{"compound": "trigonal W4S3Se5", "space_group": "P3m1, trigonal", "system": "+0.75% uniaxial deformation along [0001]", "method": "rev-vdW-DF2", "calculated band gap [eV]": 0.83}
{"compound": "rhombohedral MoAsF", "space_group": "R3m, rhombohedral", "system": "[1-100] axis strained by +2.25%, remaining dimensions unchanged", "method": "rVV10", "calculated band gap [eV]": 1.10}
{"compound": "CuFeV2O7", "space_group": "C2", "method": "GGA-PBE", "calculated band gap [eV]": 0.00}
{"compound": "trigonal Ga4SeS3", "space_group": "P3m1, trigonal", "system": "-2.4% biaxial strain in (0001), no Poisson relaxation", "method": "GW (G0W0 from PBE)", "calculated band gap [eV]": 2.30}
{"compound": "tetragonal HfPbSi2O8", "space_group": "I-4m2, tetragonal", "method": "GGA-PBE", "calculated band gap [eV]": 1.48}
{"compound": "anti-CdCl2-type cesium monoxide", "method": "HSE06@PBE", "calculated band gap [eV]": 2.32, "measured": "band gap 2.0 eV (n-type)"}
{"compound": "Cd2SSe", "system": "isolated sheet", "method": "PBE0@PBE", "calculated band gap [eV]": 1.62}
{"compound": "orthorhombic tin(II) selenide", "space_group": "Pnma, orthorhombic", "system": "+1.5% uniaxial deformation along [100]", "method": "HSE06 hybrid DFT", "remark": "doubtful: the k-points may have missed a band edge, or a crossing of bands", "calculated band gap [eV]": 0.95, "measured": "unstrained SnSe (α, Pnma): band gap 0.86 eV"}
{"compound": "SrPbTi2O6", "space_group": "P4/mmm", "method": "GGA-PBE", "calculated band gap [eV]": 1.97, "measured": "Pb0.5Sr0.5TiO3 (alloy): optical gap 3.55 eV (film)"}
{"compound": "orthorhombic GeS", "space_group": "Pnma", "method": "GW (G0W0 from PBEsol)", "calculated band gap [eV]": 1.68, "measured": "band gap 1.59 eV (single crystal, room-temperature absorption)"}
{"compound": "tetragonal Ag2ZnGeS4", "space_group": "I-4, tetragonal", "system": "-1.5% equibiaxial strain in (001)", "method": "DFT-LDA", "calculated band gap [eV]": 0.81, "measured": "unstrained Ag2ZnGeS4 (phase not stated): band gap 2.5 eV (powder)"}
{"compound": "rhombohedral magnesium zinc oxide MgZnO2", "space_group": "R-3m, rhombohedral", "method": "GW (G0W0 from PBE)", "calculated band gap [eV]": 4.53, "measured": "Mg0.5Zn0.5O (alloy): band gap 4.5 eV (film)"}